PET-MAD-S 1.6 (machine-learned potential) run on Ba-Ca-Au-Zn compound BaCaAu2Zn2 (C2/m, no. 12) finished: average volume per atom = 24.6 Å3/atom
PBEsol run on BaS2 (barium disulfide) (I4/mcm, no. 140) finished: average volume per atom = 26.4 Å3/atom; vs measured: BaS2 (C2/c): volume 29.04 Å³/atom (diffraction)
CHGNet 0.3.0 (machine-learned potential) run on iron tantalum fluoride (FeTaF6) (Fm-3m, no. 225), -2% uniaxial strain along [001] finished: average volume per atom = 17.0 Å3/atom
LDA run on CuAl2Se3I (Cm, no. 8), at 4 GPa finished: average volume per atom = 22.5 Å3/atom
LDA run on Li2MgCdP2 (P-4m2) finished: average volume per atom = 17.4 Å3/atom
GFN1-xTB (tight binding) run on Al3InP2AsSb (P1, no. 1) finished: average volume per atom = 22.7 Å3/atom
MACE-MPA-0 (machine-learned potential) run on InB4NAs4 (R3m), +1.2% biaxial strain in the (10-10) plane finished: average volume per atom = 14.7 Å3/atom
PBEsol run on In3SbSe2 (I4/mmm), +1.6% uniaxial strain along [110] finished: average volume per atom = 25.7 Å3/atom
PET-MAD-S 1.6 (machine-learned potential) run on Mg2Si (dimagnesium silicide) (Fm-3m, no. 225), -1.2% uniaxial strain along [001] finished: average volume per atom = 21.0 Å3/atom; vs measured: unstrained Mg2Si (Fm-3m): volume 21.22 Å³/atom (diffraction)
PBEsol run on yttrium cobalt boride (YCo3B2) (P6/mmm, no. 191), at 10 GPa finished: average volume per atom = 10.1 Å3/atom; vs measured: YCo3B2 (P6/mmm) at ambient pressure: volume 11.11 Å³/atom (diffraction)
HSE06 run on In2Al3As5 (I-4m2), at 1 GPa finished: average volume per atom = 24.6 Å3/atom
LDA run on O1-nickel(IV) oxide (P-3m1, no. 164), +0.75% uniaxial strain along [1-100] finished: average volume per atom = 8.9 Å3/atom
HISS run on Ga5Al2As4Sb3 (R3m, no. 160) finished: average volume per atom = 25.0 Å3/atom
OFR2 run on Ti-Nb-Pt-Al compound TiNbPtAl3 (Amm2, no. 38) finished: average volume per atom = 15.4 Å3/atom
r2SCAN run on ordered Sn0.25Si0.625Ge0.125 (Pm, no. 6) finished: average volume per atom = 23.7 Å3/atom
r2SCAN run on Rb2PdH2 (I4/mmm) finished: average volume per atom = 23.7 Å3/atom
vdW-DF2 run on Mg3CdSSeTe2 (Cm, no. 8) finished: average volume per atom = 31.3 Å3/atom
r2SCAN run on gallium aluminum nitride (GaAl5N6) (P31m, no. 157) finished: average volume per atom = 10.6 Å3/atom
r2SCAN run on V-Al compound V3Al (Pm-3n, no. 223) (remark: doubtful) finished: average volume per atom = 13.7 Å3/atom
PBEsol run on GaAl3P2As2 (Amm2, no. 38), at 6 GPa finished: average volume per atom = 20.2 Å3/atom
r2SCAN run on AgAlSe2O8 (C2/m) finished: average volume per atom = 13.0 Å3/atom
LDA run on Ca3Se2Te (P-3m1), at 3 GPa finished: average volume per atom = 24.9 Å3/atom
r²SCAN+SOC run on titanium ruthenium silicide (Ti2RuSi2) (Immm, no. 71), +1.6% biaxial strain in the (001) plane finished: average volume per atom = 15.0 Å3/atom
r²SCAN+D3(BJ)-ATM run on ordered Sc0.2Ga0.8N (I4/m, no. 87) finished: average volume per atom = 9.8 Å3/atom